DFT results

orthorhombic ordered In₀.₅Ga₀.₅As₀.₅Sb₀.₅ in Pmm2, No. 25, biaxial ε_∥ = -2.4%, (100) plane / PBEsol / lattice constant a 4.371 Å / lattice constant b 4.223 Å / lattice constant c 5.977 Å / density 5.738 g/cm³ / mean distance to the nearest neighbour 2.561 Å / shortest distance from In to its first shell of neighbours 2.611 Å
cubic Ni₃P in Pm3̄m, No. 221 / PBEsol / volume 10 Å³/atom; vs experimental value: Ni3P (I-4): volume = 10.98 Å³/atom (diffraction)
fluorite-type ScH₂, +3% biaxial (001) strain at constant perpendicular cell length / r2SCAN / density of states within about 0.2 eV of the Fermi level 0.239 states/eV per atom / mean Fermi velocity 5.646 10⁵ m/s / energy relative to the unstrained cell 11.08 meV/atom / mean in-plane stress, positive in tension 6.449 GPa
hcp Cd / PW91 / density of states within about 0.2 eV of the Fermi level 0.219 states/eV per atom / mean Fermi velocity 14.23 10⁵ m/s
monoclinic SnCl₄ in P2/c, No. 13 / HSE03 / computed smallest direct gap 3.320 eV
hcp Pd in P6₃/mmc, No. 194 / rev-vdW-DF2 / volume 15 Å³/atom; vs experimental value: Pd (Fm-3m): volume = 14.71 Å³/atom (diffraction)
orthorhombic Mo₃NbTi₂ in Cmmm, No. 65 / r2SCAN / density of states within about 0.2 eV of the Fermi level 1.001 states/eV per atom
Sc2InN3 in I4/mmm / PET-OMat-S (machine-learned potential) / volume 12 Å³/atom
cubic ordered Ca₀.₅Sr₀.₅RuO₃ in Fm3̄m, No. 225 / PBEsol / computed band gap 0.0 eV
monoclinic Ni₃PdGe₂Si₂ in Pm, No. 6, -1.5% biaxial (001) strain at constant perpendicular cell length / PBEsol / mean distance to the nearest neighbour 2.311 Å / shortest distance from Si to its first shell of neighbours 2.216 Å / longest distance from Si to its first shell of neighbours 2.680 Å
Cs2GeSnCl6 in P4/mmm / PBEsol / lowest optical phonon at the zone centre (negative if imaginary) -149.0 cm⁻¹
rhombohedral AlHgO₂ in R3̄m, No. 166, using the AgAlO₂ cell parameters / PBEsol / density of states within about 0.2 eV of the Fermi level 0.266 states/eV per atom / mean Fermi velocity 4.511 10⁵ m/s
orthorhombic Ti₂HfSiO₈ in Pmmm, No. 47 / PBE / computed band gap 1.4 eV
rhombohedral ordered Ge₁.₅Si₁.₅N₄ in R3, No. 146 / MACE-MPA-0 (machine-learned potential) / bulk modulus 215 GPa
orthorhombic BiPSe₄ in Cmcm, No. 63 / LAK / formation energy -0.1 eV/atom
tetragonal Al₂CuNi in P4/mmm, No. 123, biaxial ε_∥ = -1.5%, (110) plane / PBE+D2 / density of states within about 0.2 eV of the Fermi level 0.229 states/eV per atom / mean Fermi velocity 9.217 10⁵ m/s
orthorhombic GeSe₂ in Fdd2, No. 43, biaxial ε_∥ = +1.5%, (001) plane / PBE / volume 34 Å³/atom
trigonal AlGa₄InN₆ in P3m1, No. 156 / MS2 / computed band gap 1.1 eV
orthorhombic ordered AlP₀.₇₅As₀.₂₅ in Amm2, No. 38 / PBE / bulk modulus 79 GPa
Na6Cl5Br in Cmmm, -1.5% biaxial strain in the (010) plane / SevenNet-l3i5 (machine-learned potential) / energy relative to the unstrained cell 1.738 meV/atom / mean in-plane stress, positive in tension -0.813 GPa
t-Se / LDA (VWN) (remark: doubtful: it includes the strain energy of another functional's geometry) / energy relative to the P3121 structure 0.03 meV/atom
TaWRh6 in P4/mmm, on the lattice of TaWCo6 / vdW-DF-cx / density of states within about 0.2 eV of the Fermi level 0.420 states/eV per atom
Sn2ZrTe3S2Se in P3m1 / LDA (remark: doubtful: it includes the strain energy of another functional's geometry) / formation energy -0.6 eV/atom
tetragonal Sn₂HgCa in P4/mmm, No. 123 / PBE / computed band gap 0.0 eV